First-principles data

crystal, symmetry, experiment, method, remark, result
La2PdCu, P2_1/m, -, r²SCAN, -, field gradient Vzz (Pd) 6.78 ×10²¹ V/m²; field gradient's asymmetry (Pd) 0.86; quadrupole coupling size (Pd) 108 MHz; highest NQR line (Pd) 29.3 MHz; field gradient Vzz (Cu) 3.63 ×10²¹ V/m²; field gradient's asymmetry (Cu) 0.54
HfPdZnAl, F-43m, -, r²SCAN, -, interband ε2 (0.5 eV) 0.03; interband ε2 (0.75 eV) 1.0; interband ε2 (1 eV) 15; interband ε2 (1.25 eV) 20; interband ε2 (1.5 eV) 31; interband ε2 (2 eV) 14
CaFeP2O7, P-1, -, r²SCAN+U, -, gap slope with pressure -3.4 meV/GPa; theoretical gap slope with log volume 0.25 eV; theoretical least direct gap slope with log volume 0.35 eV; log moment slope with log volume 0.03; hydrostatic bulk modulus 75.6 GPa
Li2PbSnSeS3, Cm, -, r²SCAN, -, electron mass (at 2° from the normal to the bc plane) 0.29 m_e; electron mass (along b) 0.73 m_e; electron mass (at 2° from c) 1.5 m_e
Ca2In3Sn4, C2/m, -, r²SCAN, -, "electrons per atom (filled shells, In 5s) 1.5; band centre from the Fermi level (filled shells, In 5s) -4.67 eV; electrons per atom (filled shells, In 5p) 1.9; band centre from the Fermi level (filled shells, In 5p) -3.20 eV; electrons per atom (filled shells, Sn 5s) 1.6; band centre from the Fermi level (filled shells, Sn 5s) -6.85 eV"
Ca2MgAg3, P-3m1, -, r²SCAN, -, interband ε2 (3 eV) 2.2; interband ε2 (5 eV) 3.3
C10H6Cl6CoN2, P-4b2, -, r²SCAN+rVV10, -, magnetic moment 0.00 μB/atom
La3Ru4P4, Immm, -, r²SCAN, "metallic, and in good metals electrons carry most of the heat", bulk over shear modulus 2.41; longitudinal sound speed 5.29 km/s; transverse sound speed 2.73 km/s; mean sound speed 3.06 km/s; Debye temperature 344 K; minimum lattice thermal conductivity 0.85 W/(m K)
Sc4GeAsS2, P2/m, -, r²SCAN, -, "electrons per atom (filled shells, Sc 3d) 1.8; band centre from the Fermi level (filled shells, Sc 3d) -3.11 eV; electrons per atom (filled shells, Ge 4s) 1.4; band centre from the Fermi level (filled shells, Ge 4s) -8.71 eV; electrons per atom (filled shells, Ge 4p) 3.4; band centre from the Fermi level (filled shells, Ge 4p) -2.13 eV"
C9H11Cu2N15, P-1, -, r²SCAN+rVV10, -, electron density of states mass 18 m_e; effective density of conduction states at 300 K 1.9e+21 per cm³; distance to the next conduction band of its spin 0.09 eV; hole mass 5.4 m_e; hole mass within layers 5.7 m_e; hole density of states mass 4.7 m_e
kagome iron monostannide, P6/mmm, "plasma energy 2.38 eV (single crystal, along c)", r²SCAN, -, plasma frequency 4.89 eV; rms Fermi velocity 6.15 ×10⁵ m/s; resistivity times mean free path 14.1 ×10⁻¹⁶ Ω m²; lowest plasma frequency 4.50 eV; highest plasma frequency 5.57 eV; resistivity times mean free path along best axis 10.4 ×10⁻¹⁶ Ω m²
BaRh3Si2, P6/mmm, -, r²SCAN, -, states at the Fermi level per eV per atom of its element (Ba 5d) 0.091; states at the Fermi level per eV per atom of its element (Rh 4d) 0.28; states at the Fermi level per eV per atom of its element (Si 3p) 0.21
RbNaSnF6, Pbcn, -, r²SCAN shifted to the HSE06 gap, -, refractive index at long wavelengths 1.40; electronic permittivity 1.97; refractive index at 589 nm 1.41; birefringence at long wavelengths 0.003; birefringence at 589 nm 0.003; Abbe number 94
KPd2(PO4)3, R-3, -, r²SCAN, -, electron density of states mass 11 m_e; effective density of conduction states at 300 K 9e+20 per cm³; distance to the next conduction band 0.00 eV; hole mass 6.0 m_e; hole density of states mass 12 m_e; effective density of valence states at 300 K 1e+21 per cm³
EuTl3, P63/mmc, -, r²SCAN, -, bulk modulus 37 GPa
FePd3Au, C2/c, -, r²SCAN, -, plasma frequency 4.70 eV; rms Fermi velocity 4.69 ×10⁵ m/s; resistivity times mean free path 13.6 ×10⁻¹⁶ Ω m²; lowest plasma frequency 4.06 eV; highest plasma frequency 5.13 eV; resistivity times mean free path along best axis 11.5 ×10⁻¹⁶ Ω m²
lanthanum diphosphide, Cc, -, r²SCAN, -, elastic constant (C46) 2.5 GPa
UCoP2, P4/nmm, -, r²SCAN, -, density 9.26 g/cm³
LaZr, Pbcm, -, r²SCAN, -, colour CIELAB (L*) 84; colour CIELAB (a*) 1; colour CIELAB (b*) 0.00; colour CIELAB (C*) 1
CsRbGeBr4, I4mm, -, r²SCAN+rVV10, -, distance to the next valence band 1.87 eV
Y3ScS6, P2_1/m, -, r²SCAN shifted to the HSE06 gap, -, theoretical onset above band gap 0.61 eV; onset of direct absorption at 10 per μm 3.45 eV; direct absorption at 589 nm 0.082 per μm; efficiency of an ideal solar cell 0.5 μm thick by direct absorption 11.3 %
C14 HfAl2, -, -, r²SCAN, -, bulk modulus 128 GPa
La2Pd3ZnAs4, P-4m2, -, r²SCAN, -, states at the Fermi level 0.41 per eV per atom
RbSrBO3, P6_3/mmc, -, r²SCAN, -, mean Bader basin volume (Rb) 23.8 Å³; mean Bader basin volume (Sr) 16.9 Å³; mean Bader basin volume (B) 1.7 Å³; mean Bader basin volume (O) 17.2 Å³
C18H34N4O6, P-1, -, r²SCAN+rVV10, -, "electrons per atom (filled shells, N 2p) 3.8; band centre from the valence band top (filled shells, N 2p) -5.86 eV"
Y6GaAs2Se3, C2/m, -, r²SCAN, -, states at the Fermi level per eV per atom of its element (Y 4d) 0.40; states at the Fermi level per eV per atom of its element (Ga 4s) 0.002; states at the Fermi level per eV per atom of its element (Ga 4p) 0.36; states at the Fermi level per eV per atom of its element (As 4s) 0.002; states at the Fermi level per eV per atom of its element (As 4p) 0.058; states at the Fermi level per eV per atom of its element (Se 4p) 0.051
ZrPd3Zn2, P-3m1, -, r²SCAN, -, elastic constant (C11) 211 GPa; elastic constant (C12) 134 GPa; elastic constant (C13) 122 GPa; elastic constant (C33) 204 GPa; elastic constant (C44) 18.3 GPa; elastic constant (C14) 24.7 GPa
MgZn2-type BaMg2, -, -, r²SCAN, -, width of hyperbolic range 0.00 eV; mean interband ε2 from 800 to 2500 nm 44
Sr3Sn2As4, C2/c, -, r²SCAN+rVV10, -, elastic constant (C46) -3.4 GPa
Sr2PdAl3, P63/mmc, -, r²SCAN, -, quadrupole coupling size (Pd) 24.4 MHz; highest NQR line (Pd) 7.31 MHz; field gradient Vzz (Al) -1.23 ×10²¹ V/m²; field gradient's asymmetry (Al) 0.45; quadrupole coupling size (Al) 4.36 MHz; highest NQR line (Al) 1.26 MHz
RbNaNpBr6, P-31c, -, r²SCAN+rVV10 shifted to the HSE06 gap, -, refractive index at long wavelengths 1.73; electronic permittivity 3.00; refractive index at 589 nm 1.77; birefringence at long wavelengths 0.004; birefringence at 589 nm 0.005; Abbe number 23
LaSnSb3, Pbcm, -, r²SCAN+rVV10, -, mean Bader charge (La) 1.48 e; mean Bader charge (Sn) 0.28 e; mean Bader charge (Sb) -0.58 e